DFT results

Within rVV10, CeCu2Si2 (space group I4/mmm) is found to have a formation enthalpy of -0.51 eV atom⁻¹.

orthorhombic ZrGeTe₄ (space group Cmc2₁) was studied in OFR2, where its formation enthalpy equals -0.57 eV atom⁻¹.

Within RPBE, enargite-type copper thiophosphate is found to have a cell volume per atom of 18.3 Å³/atom. As measured, it has a volume of 17.52 Å³/atom (diffraction).

Pd2ZrSn (space group Fm-3m) was studied in PET-MAD (a learned potential that was trained on r2SCAN), at its own relaxed structure and not DFT's, where its cell volume per atom equals 17.9 Å³/atom.

orthorhombic Na₂Ga₂GeS₆ (space group Fdd2) (with r2SCAN cell and atomic positions) was studied in HISS, where its computed direct band gap equals 4.43 eV. Measurements on Na2Ga2GeS6 (Fdd2) find a band gap of 3.1 eV (orthorhombic).

Within RPBE, MoI2 (space group Cmce) (remark: it relaxed far from the starting structure) is found to have a computed bandgap of 1.59 eV.

orthorhombic Cs₂CdGe₃Se₈ (space group P2₁2₁2₁) was studied in DFT-r2SCAN, where its cell volume per atom equals 33.0 Å³/atom. When it is measured, the volume is 31.10 Å³/atom (293 K, diffraction).

Within RPBE, monoclinic B2S3 (space group P21/c) (remark: it relaxed far from the starting structure) is found to have a cell volume per atom of 33.4 Å³/atom. In experiments on it, the volume is 20.04 Å³/atom (diffraction).

Within PBE+D3, trigonal Pd₂In₃ intermetallic (space group P3̄m1) is found to have an a-axis lattice constant of 4.553 angstrom and a c lattice constant of 5.535 angstrom. Experimentally, Pd2In3 (P-3m1) has a = 4.535, c = 5.512 Å (D5_13).

tetragonal dimanganese boride was studied in revPBE+D3, where its formation enthalpy equals -0.50 eV atom⁻¹. As measured, it has a formation enthalpy of -91.6 kJ/mol, or -0.316 eV/atom (tetragonal, 298 K).

ferberite (iron(II) tungstate) was studied in DFT-PBEsol (remark: in its own antiferromagnetic order), where its net magnetic moment μ equals 0.00 μB per atom.

vacancy-ordered double perovskite rubidium hexabromostannate was studied in optB88-vdW, where its cell volume per atom equals 33.6 Å³/atom.

eitelite Na₂Mg(CO₃)₂ was studied in PBE+D3, Reuss's bound, as under hydrostatic pressure, where its B0 equals 68 GPa. Experimentally, it has a bulk modulus of 71.1 GPa (single crystal, synchrotron single-crystal XRD in a diamond-anvil cell to 13.7 GPa).

Within DFT-HSE06, orthorhombic cesium lutetium sulfide (CsLu₇S₁₁) (space group Cmce) is found to have a formation enthalpy of -2.22 eV atom⁻¹.

cubic potassium cobalt trifluoride was studied in PBEsol+U (remark: on the crystal relaxed again in that, with a U of 3.32 eV on Co), where its total (electronic + ionic) dielectric constant equals 8.3. As measured, it has a static permittivity of 7.04 (capacitance at 100 kHz).

Within optB88-vdW, body-centered cubic potassium metal is found to have a second-order elastic constant C33 of 4.5 GPa, a second-order elastic constant C44 of 2.9 GPa and a second-order elastic constant C66 of 2.9 GPa. Experimentally, K (Im-3m) has a C44 of 1.88 GPa (bcc, single crystal, 295 K, adiabatic).